{"compound": "Lu2 Se1 Si1", "space_group": "R-3m, #166", "method": "MACE-MPA-0 (machine-learned potential)", "lowest Γ-point phonon frequency excluding acoustic modes (imaginary reported as negative) [cm-1]": 79.81}
{"compound": "C7H13Cl2N", "space_group": "P212121, #19", "system": "pressure: 0.5 GPa", "method": "r2SCAN+D3(BJ)", "distance from nitrogen to the furthest atom in its first coordination sphere [Å]": 1.060, "relative change in volume ΔV/V_0 [%]": -3.640}
{"compound": "Mn1 Sn2", "space_group": "I4/mcm, #140", "method": "LAK", "DOS within ~0.2 eV of E_F [states/eV per atom]": 0.560, "spin polarisation near the Fermi level [%]": -32.89, "maximum local spin moment [μ_B]": 3.729, "experiment": "ordered moment = 2.33 μB (for Mn)"}
{"compound": "WCo2", "space_group": "Fd-3m", "system": "no spin", "method": "WC", "remark": "doubtful: it includes the strain energy of another functional's geometry", "E − E(FM start) [meV per Co atom]": 0.04}
{"compound": "Ni1 O4 V1", "space_group": "C2/m, #12", "system": "uniaxial ε_[010] = +3%, ε_⊥ = 0", "method": "DFT (PBEsol)", "magnetic moment per atom [μB per atom]": 0.05}
{"compound": "Ni3Ga", "space_group": "Fm-3m", "method": "RPA@PBEsol", "remark": "doubtful: it includes the strain energy of another functional's geometry", "heat of formation [eV/atom]": -0.27}
{"compound": "Mn2 Se1 Te1", "space_group": "Cm, #8", "method": "revTPSS", "m_e* [m_0]": 1.16}
{"compound": "Cu2 Si1 Te3", "space_group": "Cc, #9", "method": "DFT (r2SCAN)", "a-axis length [Å]": 7.227, "b-axis lattice constant [Å]": 12.60, "unit cell dimension c [Å]": 7.245, "density [g cm⁻³]": 5.729, "average nearest-neighbor distance ⟨d_NN⟩ [Å]": 2.539, "angle between the a and c axes of the conventional cell [deg]": 109.0, "experiment": "Cu2 Si1 Te3 (cubic): density = 5.47 g/cm³ (possibly tetragonal)"}